Calculated properties

DFT-HSE06 predicts that CuGa3P2Se2 (P-4m2) (remark: doubtful: it includes the strain energy of another functional's geometry) has a formation enthalpy of -0.6 eV atom⁻¹.
optB88-vdW gives Al2 P1 Sb1 (R3m, rhombohedral) a calculated smallest direct gap of 0.500 eV.
DFT-HSE06 predicts that Cd2 Hf1 O4 (C2/m, monoclinic) (biaxial ε∥ = +0.75%, (001) plane) has a V/N of 14 Å³ per atom.
Experimentally, unstrained FeNi3 (Pm-3m) has a saturation moment per atom of 1.183 μB (magnetic induction). DFT-HSE06 gives FeNi3 (I4/mmm) (on the lattice of FePd3) a total magnetic moment per atom of 1.5 μB per atom.
Experiment gives CuInS2 (I-42d) a formation enthalpy of -221.7 kJ/mol, or -0.5744 eV/atom. DFT-PBEsol predicts that CuAu-ordered CuInS2 (P-4m2) has a formation enthalpy of -0.5 eV atom⁻¹.
DFT-PBEsol gives Cu2 In1 Pd3 (P-6m2, hexagonal) a bulk resistivity × MFP, basal plane of 6.818 10⁻¹⁶ Ω m², an out-of-plane (c-axis) ρλ product of 17.83 10⁻¹⁶ Ω m², a νH of 0.371, a longitudinal sound speed in the polycrystalline material of 4.389 km s⁻¹, a transverse acoustic velocity vT in polycrystalline form of 1.986 km s⁻¹ and a θD from the mean sound velocity of 271.8 K.
DFT-PBEsol gives Ga3 In5 N8 (Cm, monoclinic) a V/N of 14 Å³ per atom.
PET-OMat-S (machine-learned potential) predicts that Mo2RhPt (Pmmm) has a bulk modulus B0 of 259 GPa.
MACE-MPA-0 (machine-learned potential) predicts that AlB2 (aluminium diboride) (P6/mmm, hexagonal) ([11-20] axis strained uniaxially by +2.4%) has a V/N of 8 Å³ per atom.
MACE-MPA-0 (machine-learned potential) gives Mg4 S1 Te3 (R3m, rhombohedral) a V/N of 31 Å³ per atom.
DFT-PBEsol gives Mo2 Nb1 (Fd-3m, cubic) a V/N of 17 Å³ per atom.
DFT-HSE06 gives Cl6 Hf1 Hg1 (R-3, rhombohedral) ([0001] axis strained uniaxially by +4.5%) a calculated E_gap of 3.3 eV.
SevenNet-0 (machine-learned potential) predicts that Fe1 Ni2 Pt1 (P4/mmm, tetragonal) has a c44 of 64.46 GPa, a νH of 0.345, a longitudinal sound speed in the polycrystalline material of 3.846 km s⁻¹, a transverse acoustic velocity vT in polycrystalline form of 1.869 km s⁻¹ and a θD from the mean sound velocity of 270.0 K.
DFT (LDA) predicts that Ca3 Mg1 Se4 (Imm2, orthorhombic) has a directionally averaged hole effective mass (harmonic mean) of 0.360 m0.
DFT-r2SCAN gives Hf1 O5 W1 (Amm2, orthorhombic) a calculated smallest direct gap of 0.475 eV.
SevenNet-0 (machine-learned potential) gives CaMgIn2 (Fm-3m) a VRH shear modulus G of 4.58 GPa, an isotropic Young's modulus in the Voigt–Reuss–Hill (VRH) scheme of 13.17 GPa, a c11 of 38.27 GPa, a c12 of 33.92 GPa, a c44 of 7.50 GPa and a νH of 0.438.
DFT-HSE06 predicts that Hg2Zn3Se5 (R3m) has a calculated E_gap of 0.7 eV.
DFT-HSE06 predicts that WS3 (tungsten trisulphide) (P4/nmm, tetragonal) (remark: doubtful: it relaxed to a cell whose proportions differ from the given one's by over 8%) has a Γ-point frequency of the computational cell's topmost phonon branch of 557.0 cm-1.
DFT-r2SCAN predicts that D019 WIr3 (P63/mmc) has a D(E) averaged from about 0.2 eV below to about 0.2 eV above EF of 0.509 states/eV per atom.
DFT-PBEsol predicts that In2 Ir1 (C2/m, monoclinic) has a D(E) averaged from about 0.2 eV below to about 0.2 eV above EF of 0.432 states/eV per atom, a VRH shear modulus G of 36.97 GPa, an isotropic Young's modulus in the Voigt–Reuss–Hill (VRH) scheme of 99.78 GPa, a νH of 0.349, a longitudinal sound speed in the polycrystalline material of 3.680 km s⁻¹ and a transverse acoustic velocity vT in polycrystalline form of 1.770 km s⁻¹.
r²SCAN+D3(BJ)-ATM predicts that Ir1 Li1 S2 (P-3m1, trigonal) has a softest optical mode frequency at q = 0 (negative if unstable) of 175.5 cm-1, a mean high-frequency relative permittivity of 10.20 and a mean long-wavelength refractive index of 3.194.
r²SCAN+D3(BJ) predicts that As4 Se5 (P2_1/m, monoclinic) has a bulk modulus B0 of 15 GPa.
AK13 gives F8 Hg1 Sb2 (C2/m, monoclinic) (remark: doubtful) a directionally averaged hole effective mass (harmonic mean) of 2.107 m0.
DFT-r2SCAN predicts that Ge1 Si3 Ta1 Ti1 (C2, monoclinic) has a λ of 0.203 and an electronic MFP λe (T = 300 K) of 18.93 nm.